DFT results

With SOGGA, we obtain for In4GaP3Sb2 in R3m a formation energy per atom of -0.04 eV atom⁻¹.
With r2SCAN meta-GGA, we obtain for Ti₄CoSi in I422 a formation energy per atom of -0.41 eV atom⁻¹.
Calculations on TaVMoS₆ in P3m1 with DFT (PBEsol) yield a N(E) within ~0.2 eV of EF of 0.425 states/eV per atom, a spin polarisation near the Fermi level of -24.22 % and a maximum spin magnetic moment on a single atom of 1.038 Bohr magnetons.
Calculations on NaLuSb₂O₆ in R3 with HISS yield a computed minimum direct energy gap of 3.811 eV.
With r2SCAN meta-GGA, we obtain for Ba5Ta4O15 in P-3m1 (+3% biaxial strain in the (0001) plane) an εzz (z normal to the (0001) plane) of -2.042 %.
With r2SCAN meta-GGA, we obtain for In₂Al₄P₃Sb₃ in P3m1 a length of lattice vector a of 4.209 Å, a lattice constant c of 20.73 Å, a mass density of 4.154 g/cm^3 and an average nearest-neighbour interatomic distance of 2.499 Å.
With PBEsol+DMFT, we obtain for CrB-type vanadium monoboride in Cmcm (-2.4% uniaxial strain along [010]) a largest local d moment surviving at long times in the paramagnet of 0.094 Bohr magnetons, a highest instantaneous on-site magnetic moment of the d electrons of 1.760 Bohr magnetons and a quasiparticle mass renormalization of 1.172.
With HSE06 hybrid DFT, we obtain for ZrCuGaAl in Pmmm a vt (polycrystal) of 3.412 km s⁻¹ and a Debye temperature ΘD from the average sound velocity of 444.4 K.
Calculations on Ca4H6BrCl in C2/m (-0.75% biaxial strain in the (010) plane) with r2SCAN+D3(BJ) yield a cell volume per atom of 14.0 A^3/atom.
When unstrained CuGeO3 (orthorhombic, non-dimerized, Pmma) is measured, the highest zone-centre phonon is 890.9 cm⁻¹ (single crystal, inelastic neutron scattering). Calculations on orthorhombic copper metagermanate (-1% biaxial strain in the (001) plane) with rVV10 (remark: not the ground state; without LO-TO splitting) yield a highest optical phonon frequency at Γ of 782 cm-1.
Calculations on Ba₂HFI₂ in P4̄m2 with r2SCAN+rVV10 yield a computed band-gap energy of 4.00 eV.
Calculations on NiPdAg4 in Pmmm (on the lattice of PtPdAg4) with r2SCAN meta-GGA (remark: without LO-TO splitting) yield a highest optical phonon frequency at Γ of 168 cm-1.
Calculations on Cr₂Ni in Fmmm (on the lattice of Nb2Ni) with DFT (PBEsol) yield a computed band-gap energy of 0.00 eV.
Calculations on In₂SnS in I4̄2d (+0.75% biaxial strain in the (001) plane) with HSE06 hybrid DFT yield a cell volume per atom of 31.2 A^3/atom.
With r2SCAN meta-GGA, we obtain for Ti2TaNb3 in P3m1 a N(E) within ~0.2 eV of EF of 1.337 states/eV per atom, a polarization-averaged intraband plasma energy of 4.817 eV, a free-carrier plasma energy in the ab plane of 4.356 eV, a c-axis unscreened plasma energy of 5.626 eV, a direction-averaged ρλ of 8.139 10⁻¹⁶ Ω m² and a (ρλ)_ab of 9.076 10⁻¹⁶ Ω m².
Calculations on HfNb2Ru3 in P4/mmm with DFT (PBEsol) yield a formation energy per atom of -0.35 eV atom⁻¹.